Calculated properties

PET-OMat-S (machine-learned potential) predicts that CrLaH6 in R-3m, rhombohedral has a V/N of 9.5 Å3/atom.
r2SCAN gives In2NiCu2Ag3 in R3m, rhombohedral (P = 10 GPa) a V/N of 14.9 Å3/atom.
rMS-RPBEl gives Ta6ON5 in I4/mmm a V/N of 12.6 Å3/atom.
MACE-MPA-0 (machine-learned potential) gives Th4N2Sb2SO in C222, orthorhombic a V/N of 22.5 Å3/atom.
r2SCAN+rVV10 gives MgGeS2 in P4/mmm, tetragonal a V/N of 18.5 Å3/atom.
rev-vdW-DF2 predicts that CdN3 in P21/c, monoclinic has a V/N of 15.2 Å3/atom.
PET-OMat-S (machine-learned potential) predicts that HfV3O8 in C2/m has a V/N of 10.9 Å3/atom.
PET-MAD-S 1.6+D3(BJ) (machine-learned potential) predicts that C28H30O2S2 in P-1 has a V/N of 9.4 Å3/atom. When it is measured, the volume is 9.95 Å³/atom (293 K, diffraction).
r2SCAN predicts that BaAgCl6 in R-3m has a V/N of 26.1 Å3/atom.
r2SCAN+rVV10 predicts that Au3Ni4 in I4/mmm, tetragonal (in the ferromagnetic phase) has a V/N of 13.4 Å3/atom.
HSE06 predicts that CsRbPtH4 in I-4m2 (+1% uniaxial strain along [100]) has a V/N of 23.3 Å3/atom.
r2SCAN gives Au2Yb in P6/mmm, hexagonal a V/N of 21.3 Å3/atom. When Au2Yb (I4/mmm) is measured, the volume is 19.54 Å³/atom (diffraction).
MACE-MPA-0 (machine-learned potential) gives La2CuP2O in C2/m a V/N of 20.0 Å3/atom.
PBEsol gives CoSn2 in I4/mcm (-2.25% uniaxial strain along [001]) a V/N of 17.5 Å3/atom. Experiment gives unstrained CoSn2 (I4/mcm) a volume of 18.42 Å³/atom (diffraction).
PBEsol predicts that MgLaYO4 in Aem2 has a V/N of 12.8 Å3/atom.
PBEsol predicts that NiPdLa2Sb2 in P-6m2, hexagonal has a V/N of 23.8 Å3/atom.
SevenNet-0 (machine-learned potential) gives SrPb3V2O8 in Amm2 (remark: doubtful: it relaxed to a cell whose proportions differ from the given one's by over 8%) a V/N of 14.3 Å3/atom.
HSE06 gives Al6Ba5 in P-6m2, hexagonal a V/N of 32.6 Å3/atom.
PBEsol predicts that GaTi3C in Pm-3m, cubic has a V/N of 14.0 Å3/atom.
Stillinger-Weber (force field) predicts that Hg5STe4 in Imm2 (+3% biaxial strain in the (010) plane) has a V/N of 32.6 Å3/atom.
SevenNet-l3i5 (machine-learned potential) gives ordered Zn0.8Cd0.2S0.8Te0.2 in I4/m, tetragonal a V/N of 19.2 Å3/atom.
PBEsol gives SnMg3Ge5P6 in Cm, monoclinic a V/N of 19.0 Å3/atom.
SG4 gives Nb5C4N in R-3m, rhombohedral (P = 2.5 GPa) a V/N of 10.8 Å3/atom.
PBEsol predicts that Cu3CoTi4 in I4mm, tetragonal ((001) biaxial strain, ε = +0.8%) has a V/N of 13.6 Å3/atom.
r2SCAN+rVV10 predicts that FeCu5 in Cmmm, orthorhombic has a V/N of 11.5 Å3/atom.
r2SCAN predicts that Fe2Gd2O3Se2 in I4/mmm, tetragonal has a V/N of 16.2 Å3/atom.
PBEsol predicts that Cs2Te5 in C2/m, monoclinic has a V/N of 40.3 Å3/atom.
r2SCAN predicts that GaRhZr4 in P4/mcc, tetragonal has a V/N of 20.2 Å3/atom.
PBEsol gives Cs3K2AuP2 in R-3m a V/N of 33.4 Å3/atom.
r2SCAN+rVV10 predicts that C8H5IN4 in P-1, triclinic (P = 3 GPa) has a V/N of 10.3 Å3/atom.
MACE-MPA-0 (machine-learned potential) gives ordered ScSb0.5As0.25P0.25 in P-3m1, trigonal a V/N of 22.4 Å3/atom.
r2SCAN gives In3Ag5 in C2/m, monoclinic (remark: doubtful: the cells may differ in a second way, such as a distortion that only some of them made, so their differences needn't come from the stated change) a V/N of 19.5 Å3/atom.